Compound & Symmetry & Case & expt. & Functional & Volume [Å³ per atom] \\
\hline
Bi2NbTa & P2_1/m & - & - & DFT (PBE) & 26 \\
MgP2O4F4 & I-4 & - & - & r²SCAN+rVV10 & 18 \\
PdMnP & P4/nmm & - & - & r²SCAN+rVV10 & 13 \\
Nb9C8S2 & R-3m & - & - & DFT (PBE) & 13 \\
BeAg4F4 & F-43m & - & - & hybrid DFT (HSE06) & 19 \\
CsCuBr2 & Cmcm & - & - & r²SCAN+rVV10 & 30 \\
LaB3C3 clathrate & - & no spin & - & DFT (PBE) & 8 \\
BaBOF3 & P2_1 & - & BaBOF3 (Pnma): volume 14.17 Å³/atom (diffraction) & DFT (PBE) & 14 \\
Mg4AsPN6 & Cm & - & - & DFT (r2SCAN) & 11 \\
Mg5B14 & P6/mmm & - & - & DFT (PBE) & 9 \\
PdHgS2 & Pnnm & - & - & r²SCAN+rVV10 & 21 \\
La2Be3H12 & Im-3m & - & - & r²SCANh & 10 \\
BiBa2F & R-3m & - & - & DFT (r2SCAN) & 34 \\
Hf(AsO4)Cl & P-1 & - & - & DFT (r2SCAN) & 17 \\
AgYGe & P6_3mc & - & - & DFT (r2SCAN) & 21 \\
TlGaSe2 & R-3m & no spin & TlGaSe2 (I4/mcm): volume 26.01 Å³/atom (diffraction) & DFT (PBE) & 25 \\
Mn4CsAsSe3 & Amm2 & - & - & DFT (r2SCAN) & 30 \\
CaUF6 & P21/m & - & - & DFT (r2SCAN) & 13 \\
VMnNi2Sb2 & P-4m2 & - & - & DFT (r2SCAN) & 17 \\
SnNa2SiO5 & P4/nmm & - & - & DFT (r2SCAN) & 12 \\
NiGd3Ge2 & Pnma & - & - & DFT (r2SCAN) & 23 \\
CsCl-type InYb & - & - & volume 28.05 Å³/atom (diffraction) & DFT (r2SCAN) & 27 \\
K2NiMnCl6 & P4/m & - & - & r²SCAN+U & 24 \\
CuAgLi2F6 & R-3 & - & - & DFT (r2SCAN) & 11 \\